Simulation summary

PET-OMat-S (machine-learned potential) predicts that Bi2 K1 Rb1 Zn2 (P-3m1) has a lowest optical phonon at the zone centre (negative if imaginary) of 25.69 cm⁻¹.

SevenNet-0+D3(BJ) (machine-learned potential) predicts that As2 Ga4 P1 Sb1 (I-4) has a volume of 23 Å³ per atom.

GAM gives Ba1 O4 Y2 (Fd-3m) a formation energy of -2.9 eV per atom.

PBEsol predicts that Mn5S4Se (Cm) (remark: not the ground state) has a density of states within about 0.2 eV of the Fermi level of 0.626 states/eV per atom, a spin polarisation near the Fermi level of -33.46 % and a largest spin moment on one atom of 4.142 μB.

vdW-DF-cx predicts that CaIr2SiPb (I4mm) (on the lattice of CaIr2SiGe) has a density of states within about 0.2 eV of the Fermi level of 0.270 states/eV per atom.

r2SCAN gives As1 La1 Pt1 (I41md) ((110) plane strained biaxially by +3%, remaining dimensions unchanged) a lowest optical phonon at the zone centre (negative if imaginary) of 34.33 cm⁻¹.

PBEsol gives Ge1 Na2 Te4 Zn1 (I-4) an elastic constant C44 of 9.95 GPa.

TM gives K2 Pt1 Te2 (Cmc21) a theoretical band gap of 1.1 eV.

HSE06 predicts that Sr4PbS5 (I4/mmm) has a theoretical band gap of 2.0 eV.

HSE06 gives Au2 Zn1 (Cmc21) (at the lattice parameters of Au2Al) a density of states within about 0.2 eV of the Fermi level of 0.299 states/eV per atom.

LDA predicts that Mg1 Pd2 Pt1 (P4/mmm) has a density of states within about 0.2 eV of the Fermi level of 0.944 states/eV per atom.

evGW@r2SCAN gives Ba1 O3 Sb1 (R-3) (biaxially strained by -0.75% in the (11-20) plane) a theoretical band gap of 1.9 eV. In the lab, unstrained Ba1 O3 Sb1 (breathing-distorted cubic perovskite, Fm-3m) shows a smallest direct gap of 2.54 eV (powder, 300 K, diffuse reflectance spectroscopy).

PBEsol gives Al3 Nb1 (P4/mmm) a density of states within about 0.2 eV of the Fermi level of 0.437 states/eV per atom, a mean Fermi velocity of 5.861 10⁵ m/s, a Drude plasma energy (mean over directions) of 5.867 eV, a Drude plasma energy (in the basal plane) of 6.216 eV, a Drude plasma energy (along c) of 5.099 eV and a resistivity times mean free path, ρλ (mean over directions) of 10.29 10⁻¹⁶ Ω m².

vdW-DF2 gives ZnO (F-43m) (+0.8% biaxial strain in the (110) plane) a theoretical smallest direct gap of 0.573 eV. In the lab, unstrained ZnO (zinc blende, F-43m) shows a band gap of 3.27 eV.

PBEsol gives Al1 Au1 N2 Zr4 (P-6m2) a theoretical band gap of 0.0 eV.

r2SCAN gives Ba2 H6 Os1 (Fm-3m) a volume of 15 Å³ per atom.

r2SCAN0 gives Ag2 S1 Se2 Sn1 (Cmc21) a theoretical smallest direct gap of 1.772 eV.

HSE06 gives Ag3 C6 Li1 Na2 (R32) a theoretical smallest direct gap of 3.550 eV.

PBEsol predicts that Cd4 Mg2 S1 Se3 Te2 (C2) has a theoretical band gap of 0.9 eV.

HSE06 predicts that Sb1 Sc4 Te4 (C2/m) has a theoretical band gap of 0.0 eV.

r2SCAN predicts that Pd6 Sb1 Sc1 (P4/mmm) has a volume of 16 Å³ per atom.

SevenNet-l3i5+D3(BJ) (machine-learned potential) gives Pb1 Te4 Zn3 (P-43m) a formation energy of -0.3 eV per atom.

vdW-DF3-opt2 predicts that Ru2 Ta1 (P-6m2) has a density of states within about 0.2 eV of the Fermi level of 1.063 states/eV per atom.

PBEsol gives K3 S2 Sb1 Se2 (Fmm2) (remark: doubtful) a mean electron effective mass of 0.80 electron masses.

MS0 gives Ca2AgGa (P4/mmm) a volume of 25 Å³ per atom.

PBEsol predicts that Au2 Pd3 Zr1 (Cmmm) (biaxially strained by +2% in the (001) plane) has a density of states within about 0.2 eV of the Fermi level of 0.343 states/eV per atom, an energy relative to the unstrained cell of 8.118 meV/atom and a mean in-plane stress, positive in tension of 3.871 GPa.

PBEsol gives Cu2 Ga1 In1 Se4 (I-4) a lowest optical phonon at the zone centre (negative if imaginary) of 58.91 cm⁻¹.

r2SCAN+D3(BJ) gives As1 Cs1 Zn1 (P63/mmc) a formation energy of -0.6 eV per atom.

PET-OMAD-S (machine-learned potential) predicts that LiScSe2 (P-3m1) has an elastic constant C44 of 23.76 GPa, a Poisson's ratio (Hill average) of 0.215, a longitudinal speed of sound in a polycrystal of 4.348 km/s, a transverse speed of sound in a polycrystal of 2.619 km/s and an elastic Debye temperature of 318.1 K.

SG4 gives Pt2 Ta1 (Cmcm) (+1.5% [001]/[100] shear strain) a theoretical band gap of 0.0 eV.

r2SCAN predicts that Al5 Ga1 (Cmmm) has a density of states within about 0.2 eV of the Fermi level of 0.381 states/eV per atom, a Drude plasma energy (mean over directions) of 11.50 eV and a resistivity times mean free path, ρλ (mean over directions) of 5.688 10⁻¹⁶ Ω m².

PET-MAD-S 1.6 (machine-learned potential) gives MgHgZn3Te5 (R3m) a volume of 31 Å³ per atom.